compound; symmetry; functional; average volume per atom [Å^3/atom]; observed
NaSiBO4; P63; r2SCAN; 10; volume 10.25 Å³/atom (diffraction)
C7H2BrCl2N; #14; r2SCAN+rVV10; 15; -
SmMnSi; P4/nmm; r2SCAN; 20; -
magnesium zinc titanium oxide Mg30ZnTiO32; #123; r2SCAN+U; 9; -
Ca3Pt3Ga intermetallic; #63; r2SCAN; 22; -
Sc2Mn3Co intermetallic; #12; r2SCAN; 15; -
thallium mercury neptunium iodide Tl2HgNpI6; #146; r2SCAN+U; 50; -
rubidium yttrium platinum oxide Rb3Y3PtO8; #166; r2SCAN; 17; -
cesium thallium neptunium oxide Cs3TlNp2O9; #164; r2SCAN; 19; -
platinum germanide Pt2Ge3; #11; r2SCAN; 18; -
Ag6TeO6; #148; r2SCAN; 14; -
Li2Fe2O(PO4)2F; P1; r2SCAN+U; 11; -
C16H11Cl7CoN3; #2; r2SCAN+rVV10; 12; -
ScRh6Al5 intermetallic; #65; r2SCAN; 14; -
cesium palladium arsenide Cs2PdAs; #63; r2SCAN+rVV10; 33; -
MgInSn6; P4/mmm; r2SCAN; 26; -
C19H16N4S; #2; r2SCAN+rVV10; 10; -
lanthanum iridium copper antimonide La2Ir4CuSb3; #115; r2SCAN; 21; -
ScMg4Ag intermetallic; #123; r2SCAN; 21; -
Zr5Co4Zn intermetallic; #123; r2SCAN; 17; -
tantalum palladium selenide Ta4Pd3Se16; #12; r2SCAN+rVV10; 22; -
zirconium indium antimonide Zr6InSb2; #189; r2SCAN; 23; -
cesium plutonium chloride Cs4PuCl6; #64; r2SCAN+U; 39; -
barium lanthanum aluminum phosphide Ba2LaAl2P4; #12; r2SCAN+rVV10; 26; -